Computed values

Calculations on Zn3GaAl4 (R3m, no. 160) with r2SCAN yield a calculated band gap of 0.00 eV. With r2SCAN, we obtain for pyrochlore cadmium pyroniobate a calculated band gap of 2.57 eV. With HSE06, we obtain for monoclinic GaAlO3 (C2/m) a calculated band gap of 5.15 eV. Measurements on GaAlO3 (alloy, R-3c) find a band gap of 6.45 eV (film, XPS energy-loss onset). With HSEsol, we obtain for NaCuSnGeTe3 (P63mc, no. 186) a calculated band gap of 1.34 eV. Calculations on Ba4Ga5AlO12Te (I-4, no. 82) with r2SCAN yield a calculated band gap of 2.51 eV. With r2SCAN, we obtain for PtB5P7O26 (P2, no. 3) a calculated band gap of 2.47 eV. Calculations on RuN2O2F4 (C2/m, no. 12) with HSE06 yield a calculated band gap of 0.22 eV. With r2SCAN, we obtain for Ba3Yb2Co2N4 (Pccn, no. 56) a calculated band gap of 0.00 eV. Calculations on Ta2MoO8 (Cmm2) with r²SCAN+rVV10 yield a calculated band gap of 1.95 eV. With HSE06, we obtain for Zn2Ru5Te12 (Pmn21, no. 31) a calculated band gap of 0.91 eV. Calculations on Naples yellow (I41md, no. 109) with HSE06 yield a calculated band gap of 0.00 eV. With HSE06, we obtain for GeSiB7As7 (Pmm2) a calculated band gap of 0.83 eV. With r2SCAN, we obtain for CuTaWSe4 (Pmn21) a calculated band gap of 0.58 eV. With DD-r²SCANH with spin-orbit coupling, we obtain for TeSeO4 (P21, no. 4) a calculated band gap of 4.68 eV. Calculations on Mo16S31 (R3m) with HSE06 yield a calculated band gap of 1.05 eV. Calculations on CaCeP2 (I41/amd) with HSE06 yield a calculated band gap of 1.02 eV. With HSE06, we obtain for CaIr2Si2 (I4/mmm, no. 139) a calculated band gap of 0.00 eV. Calculations on rhombohedral arsenic tritelluride with HSE06+D3 (remark: without spin-orbit coupling) yield a calculated band gap of 0.28 eV. Experiment gives As2Te3 (monoclinic, C2/m) a band gap of 1.0 eV (0 K). With r²SCAN+D4, we obtain for Li4Cu2Te2Se (P-3m1) a calculated band gap of 1.66 eV. With r2SCAN, we obtain for PaMn2 (I4/mmm) a calculated band gap of 0.00 eV. Calculations on CsCuTeS3 (P213, no. 198) with an optimally tuned hybrid with spin-orbit coupling yield a calculated band gap of 3.21 eV. Experiment gives CsCuTeS3 (cubic) a band gap of 2.15 eV. With r²SCAN+D4, we obtain for ScTeI (Pmmn, no. 59) a calculated band gap of 1.01 eV. Calculations on InGeSiP (Pmn21) with DD-RSH-CAM with spin-orbit coupling yield a calculated band gap of 1.28 eV. With HSE06+D3, we obtain for In2GeS (I-42d, no. 122) a calculated band gap of 0.81 eV. With HSE06, we obtain for beta-tantalum oxynitride a calculated band gap of 3.15 eV. As measured, TaON (P21/c) has a band gap of 2.5 eV (approximate value). With r2SCAN, we obtain for KLiBa2Ir2O9 (P63/mmc) a calculated band gap of 0.89 eV. With HSE06, we obtain for ScTi4Ni4CuSn5 (R3m, no. 160) a calculated band gap of 0.28 eV. With HSE06+D3, we obtain for (NH3OH)N5·2H2O (P21/c, no. 14) a calculated band gap of 7.40 eV. Calculations on LaZn3As3 (Pnma, no. 62) with HSEsol yield a calculated band gap of 0.40 eV. Calculations on RhAsS (P213, no. 198) with HSE06 yield a calculated band gap of 1.96 eV. When RhAsS (phase not stated) is measured, the band gap is 1.2 eV. With HSE06, we obtain for AgPa3N4S2 (I-4m2) a calculated band gap of 1.84 eV. Calculations on scandium aluminate perovskite with r2SCAN yield a calculated band gap of 5.19 eV.